Computed values

| compound | space group | case | theory | remark | result | observed |
|---|---|---|---|---|---|---|
| SnPb₃SeTe₃ | R3m | - | DFT (PBEsol) | - | mean atomic volume 31.5 Å³/atom | - |
| elpasolite-type NaK₂GaF₆ | - | - | r2SCAN meta-GGA | - | E_form -3.09 eV atom⁻¹ | - |
| AgScS₂ | P3m1 | - | DFT (PBEsol) | - | total (electronic + ionic) dielectric constant 18.4 | - |
| Cs2ZnSn | Cmcm | - | r2SCAN meta-GGA | - | reciprocal of the direction-averaged inverse hole effective mass 0.851 m₀; max. Γ phonon freq. (computed cell) 234.3 1/cm | - |
| Sb2SO6 | C2/c | - | r2SCAN meta-GGA | doubtful: two programs disagree under PBEsol | mean atomic volume 14.3 Å³/atom | - |
| Zr5Ir | Cmmm | on the lattice of Nb5Ir | HSE06 hybrid DFT | - | calculated E_gap 0.00 eV | - |
| ZrOsSi | P6̄2m | on the lattice of ZrOsGe | HISS | - | calculated E_gap 0.00 eV | unstrained ZrOsSi (Pnma): band gap = 0 eV (a metal, no gap) |
| AgGaTeS | I2₁2₁2₁ | - | r2SCAN meta-GGA | - | E_form -0.46 eV atom⁻¹ | - |
| Zr₂Ni₄ZnAl | P3̄m1 | - | AM05 | - | mean density of states in a window of roughly ±0.2 eV centred on EF 0.704 states/eV per atom | - |
| In₃AlSbAs₃ | Pmm2 | at 2 GPa | r2SCAN meta-GGA | - | wavenumber of the lowest-lying optical phonon at the Brillouin zone centre (negative if imaginary) 43.62 1/cm | - |
| Sr₂HgO₂Cl₂ | C2/m | - | TASK | doubtful | reciprocal of the direction-averaged inverse hole effective mass 3.246 m₀ | - |
| Na₄HgP₂ | R3̄m | - | GAM | - | mean atomic volume 27.3 Å³/atom | volume = 26.32 Å³/atom (diffraction) |